DFT results

At the r2SCAN + spin-orbit coupling level, RbK3Tl4Br8 [R-3m] shows an E$_g$ (r2SCAN+SOC) of 3.38 eV. At the r2SCAN + spin-orbit coupling level, α-TiP (Ti(HPO$_4$)$_2$·H$_2$O) shows an E$_g$ (r2SCAN+SOC) of 3.58 eV. According to r2SCAN + spin-orbit coupling, CdCl$_2$·H$_2$O [Cmcm] has an E$_g$ (r2SCAN+SOC) of 3.72 eV. In experiments on MoTe2 (2H, P63/mmc), the band gap is 1.0 eV. At the r2SCAN + spin-orbit coupling level, MoTe$_2$ [P$\bar{6}$m2] shows an E$_g$ (r2SCAN+SOC) of 1.00 eV.